Computed values

Formula, Space group, Case, Method, Remark, Result, lab value
Ba2IrPtO6, No. 225, -, CHGNet 0.3.0 (machine-learned potential), without LO-TO splitting, highest zone-center phonon 525 cm⁻¹, -
Hf2RuPdBi2, No. 122, -, r2SCAN, doubtful: two programs disagree under PBEsol, theoretical smallest direct gap 0.319 eV, -
Heusler Ni2CuSn, -, -, PBEsol, -, volume 13 Å³ per atom, volume = 13.05 Å³/atom (diffraction)
Ni2Cu2InBi, P-6m2, -, PET-OMat-S (machine-learned potential), without LO-TO splitting, highest zone-center phonon 194 cm⁻¹, -
stannite Cu2ZnGeSe4, I-42m, -, r2SCAN, -, formation energy -0.4 eV per atom, -
BaIn, P-1, -, SevenNet-0 (machine-learned potential), -, shear modulus (Hill average) 7.82 GPa; Young's modulus (Hill average) 21.22 GPa; Poisson's ratio (Hill average) 0.356; longitudinal speed of sound in a polycrystal 2.576 km/s; transverse speed of sound in a polycrystal 1.217 km/s; elastic Debye temperature 119.6 K, -
Bi3Sb2Se, No. 71, -, optB88-vdW, -, volume 33 Å³ per atom, -
Bi4Sb2Se3, P-3m1, -, LDA, doubtful: it includes the strain energy of another functional's geometry, formation energy -0.1 eV per atom, -
Ga4B3As7, No. 160, -, GW (G₀W₀@r2SCAN), -, theoretical smallest direct gap 0.986 eV, -
MoPtCo6, No. 123, -, PET-OMat-S (machine-learned potential), -, elastic constant C44 155.0 GPa; Poisson's ratio (Hill average) 0.230; longitudinal speed of sound in a polycrystal 5.207 km/s; transverse speed of sound in a polycrystal 3.083 km/s; elastic Debye temperature 446.8 K, -
C2H8FN4O4P, Cc, -0.5% uniaxial strain along [001], HSE06+D3, -, longest distance from F to its first shell of neighbours 1.572 Å; mean transverse strain 0.051 %, -
K2NiF4-type Ca2GeO4, No. 139, +0.5% uniaxial strain along [110], HSE06, -, lattice constant a 3.742 Å; lattice constant c 11.70 Å; density 4.393 g/cm³; mean distance to the nearest neighbour 1.987 Å; shortest distance from Ca to its first shell of neighbours 2.265 Å; longest distance from Ca to its first shell of neighbours 2.660 Å, "unstrained Ca2GeO4 (K2NiF4 type, I4/mmm): a = 3.7, c = 11.88 Å (298 K, X-ray powder diffraction), density = 4.42 g/cm³ (298 K, X-ray density, X-ray powder diffraction)"
K4Ta3NbO12, No. 229, "+2% biaxial strain in the (111) plane, other dimensions held", MACE-MPA-0 (machine-learned potential), -, "energy relative to the unstrained cell 12.68 meV/atom; mean in-plane stress, positive in tension 7.430 GPa", -
Cu6Hf2TaAs6, No. 162, +3% biaxial strain in the (11-20) plane, AM05, -, theoretical band gap 0.0 eV, -
HfTiMo2O10, No. 2, on the lattice of HfZrMo2O10, HSE06, -, theoretical smallest direct gap 3.703 eV, -
Cs2TlBr3, No. 71, -, r2SCAN, doubtful, hole mass (harmonic mean over directions) 1.426 m_e, -